Computed values

PBE run on Tb2Mn12B7 [Pm, No. 6] finished: formation energy per atom = -0.24 eV per atom
PBE run on Nb2AlC MAX phase, -2% isotropic strain within the (11-20) plane finished: unit-cell edge length a = 3.081 angstrom, c-axis lattice parameter = 13.66 angstrom, mass density = 6.537 g cm⁻³, average nearest-neighbour interatomic distance = 2.325 angstrom, shortest Al nearest-neighbour distance = 2.826 angstrom, maximum distance from Al to its first-shell neighbors = 3.162 angstrom; vs experiment: unstrained Nb2AlC (P63/mmc): a = 3.107, c = 13.888 Å (X-ray diffraction), density 6.34 g/cm³ (polycrystal)
PBE+D3(BJ) run on SnSeTe [P63mc, No. 186], at a pressure of 0.5 GPa finished: volume strain ε_V = -0.971 %
PBE run on In4PAs2Sb [Pmm2] (remark: doubtful) finished: shear modulus (VRH average) = 24.61 GPa, E_Hill = 62.87 GPa, VRH Poisson's ratio = 0.278, Vickers hardness (empirical model) = 3.715 GPa, longitudinal acoustic velocity (polycrystalline average) = 3.917 km/s, polycrystalline transverse sound velocity = 2.174 km/s
PET-OMAD-S (machine-learned potential) run on InAlB2N4 [R3m] (remark: without LO-TO splitting) finished: maximum zone-center phonon frequency (no LO-TO splitting) = 1193 1/cm
r2SCAN run on In2AlAs3 [I-4m2, No. 119], -2.4% isotropic strain within the (110) plane finished: strain energy = 9.200 meV/atom, mean in-plane stress σ_∥ (positive = tensile) = -2.364 GPa
PBEsol run on ordered In0.5Al0.5As0.25Sb0.75 [Pmm2, No. 25], +1.6% isotropic strain within the (100) plane finished: strain energy = 4.731 meV/atom, mean in-plane stress σ_∥ (positive = tensile) = 1.552 GPa
PBE run on Tl3F2Br [P-6m2, No. 187] finished: m_h* (harmonic average over directions) = 0.407 mₑ